DFT results

HSEsol predicts that CsNa2Zn3Sb3 in P-62m has a V/N of 30 Å³ per atom.
r2SCAN meta-GGA predicts that triclinic Cs3Fe4P4O16 in P1 has a V/N of 17 Å³ per atom.
r2SCAN meta-GGA gives orthorhombic lutetium silver ruthenium oxide (Lu2AgRuO6) in Pnnm a V/N of 13 Å³ per atom.
DFT (PBE) predicts that tetragonal intermetallic Sc2Pt in I4/mcm has a V/N of 21 Å³ per atom. Experiment gives Sc2Pt (Pnma) a volume of 20.24 Å³/atom (diffraction).